First-principles data

Q: What does r2SCAN+rVV10 give for Ag3AsSe3 (R3c)?
A: The crystal density is 6.55 g/cm3, the formation energy with respect to competing phases is 20 meV per atom and the cohesive energy per atom is 3.06 eV atom⁻¹.

Task: estimate the DFT-r2SCAN result for Pr3Th5As8 (R-3m).
Answer: bulk modulus B 93 GPa

Task: estimate the DFT-r2SCAN result for ErNiSi2 (Cmcm).
Answer: cell volume per atom 16 Å³ per atom
Experimentally, it has a volume of 15.99 Å³/atom (295 K, diffraction).

Task: estimate the DFT-r2SCAN result for the (10-1) surface of Zr2CoCuGe2 (P21/m) (slab: large).
Answer: E_ads(F) from r2SCAN -2.576 eV